DFT results

compound; symmetry; case; observed; functional; mean atomic volume [Å³ per atom]
tungsten trioxide (WO₃); No. 191; -; WO3 (P21/c): volume 13.22 Å³/atom (diffraction); rVV10; 11.1
CoNiAgCu; Pmm2; -1% uniaxial strain along [001]; -; MACE-MPA-0 (machine-learned potential); 13.1
β-PbO; Pbcm; +2% uniaxial strain along [010]; unstrained PbO (Pbcm): volume 19.08 Å³/atom (diffraction); optB88-vdW; 20.1
Hg₃Zn₂S₂Te₃; No. 44; -; -; PET-OMat-S (machine-learned potential); 29.6
Cu₃Se₂; No. 155; +3.6% equibiaxial strain in (0001); unstrained Cu3Se2 (P-421m): volume 17.54 Å³/atom (diffraction); r²SCAN; 17.3
V₄Pt; No. 69; at a pressure of 12 GPa; -; HISS; 12.8
Y₅Sc₃Sb₆As₂; No. 166; -; -; PBEsol; 26.0
orpiment (arsenic trisulfide); -; -2% equibiaxial strain in (010); unstrained As2S3 (P21/c): volume 23.38 Å³/atom (diffraction); rev-vdW-DF2; 22.0
CdPb₃Zn₄Se₈; No. 156; -; -; r²SCAN; 28.6
PbSn₂ZnTe₄; No. 99; at a pressure of 8 GPa; -; PBEsol; 26.2
In₂GaAlSb₂As₂; No. 8; -1.6% axial strain in the [001] direction; -; r²SCAN; 28.4
Si₅Ge₆C; No. 156; +0.75% axial strain in the [0001] direction; -; PBEsol; 20.0
Cs2GeClBr3; Immm; -; -; PBEsol; 36.1
Mn₃CuPtNi₇; No. 47; -; -; PBEsol; 11.3
Ba₂CaNAs; No. 123; -; -; PBEsol; 27.7
Rh₂CoRuAl₄; No. 166; -; -; PBEsol; 12.7
Al₂SSe₂; No. 109; at a pressure of 2 GPa; -; TM; 24.7
Mg₆SSe₄Te; No. 156; -; -; PBEsol; 26.6
NbAs; I41md; -; volume 17.39 Å³/atom (diffraction); rVV10; 18.2
Sc₅IrIn₄; No. 123; +0.5% equibiaxial strain in (001); -; MACE-MPA-0 (machine-learned potential); 21.6
C₁₂H₂₀CoN₂O₁₂; No. 12; at a pressure of 2 GPa; C12H20CoN2O12 (C2/m) at ambient pressure: volume 9.18 Å³/atom (293 K, diffraction); r²SCAN+rVV10; 8.2
LiScBi₂O₆; No. 146; -; -; HSE06; 13.9
KRb₃Li₄Te₄; No. 107; -1% equibiaxial strain in (001); -; PET-MAD-S 1.6+D3(BJ) (machine-learned potential); 30.4
BaZrP₂; No. 129; -; -; PET-OMat-S (machine-learned potential); 29.0
Zr3Ta5N8; Amm2; -; -; PBEsol; 10.9
Sr₃Ta₂TiO₉; No. 164; -0.8% axial strain in the [112̄0] direction; -; r²SCAN+D3(BJ); 12.6
Cs₃Cl₂Br; No. 164; -; -; PBEsol; 42.8
Rb₂MgIBr₃; No. 71; at a pressure of 1.5 GPa; -; PET-MAD-S 1.6+D3(BJ) (machine-learned potential); 34.3
GaCoF6; R-3; -; -; r²SCAN; 11.6
sodium antimonate (NaSbO₃); No. 63; -2% axial strain in the [010] direction; unstrained NaSbO3 (R-3): volume 12.92 Å³/atom (diffraction); SevenNet-l3i5 (machine-learned potential); 11.8
Sr₂SiCN₄; No. 12; -1.6% equibiaxial strain in (001); -; PBEsol; 17.8
Ca2CuO3; Immm; at 20 GPa; Ca2CuO3 (Immm) at ambient pressure: volume 12.56 Å³/atom (diffraction); MACE-MPA-0 (machine-learned potential); 11.3